Simulation summary

We ran r2SCAN on hexagonal Mg3Rh2Cd3 [P-62m] and found that its volume is 18 Å³ per atom.
When sodalite-type Ca4Al6O13 is calculated with r2SCAN+rVV10, the volume is 15 Å³ per atom. In experiments on Ca4Al6O13 (I-43m), the volume is 15.12 Å³/atom (diffraction).
We ran r2SCAN on hexagonal Ti2CdC [P63/mmc] and found that its volume is 15 Å³ per atom.
When PdCdSb [F-43m] is calculated with r2SCAN, the volume is 22 Å³ per atom.
When Cs2CaH4 [I4/mmm] is calculated with r2SCAN+rVV10, the volume is 23 Å³ per atom.
We ran r2SCAN on monazite SmPO4 and found that its volume is 12 Å³ per atom. In the lab, it shows a volume of 11.76 Å³/atom (diffraction).
When monoclinic Na2Y2B2TeO10 [P21/c] is calculated with r2SCAN, the volume is 12 Å³ per atom. Measurements on Na2Y2B2TeO10 (P21/c) find a volume of 12.00 Å³/atom (293 K, diffraction).
When monoclinic Y4Ni3Zn [Pm] is calculated with r2SCAN, the volume is 21 Å³ per atom.
When hexagonal MgRh6Si3Sb [P-6m2] is calculated with r2SCAN, the volume is 15 Å³ per atom.
We ran r2SCAN on tetragonal FeCu [P4/mmm] and found that its volume is 12 Å³ per atom.
We ran PBEsol on orthorhombic Y7SbS5 [Cmcm] and found that its volume is 22 Å³ per atom.
When triclinic Ag16Cu8RuO4(PO4)7 [P1] is calculated with r2SCAN, the volume is 13 Å³ per atom.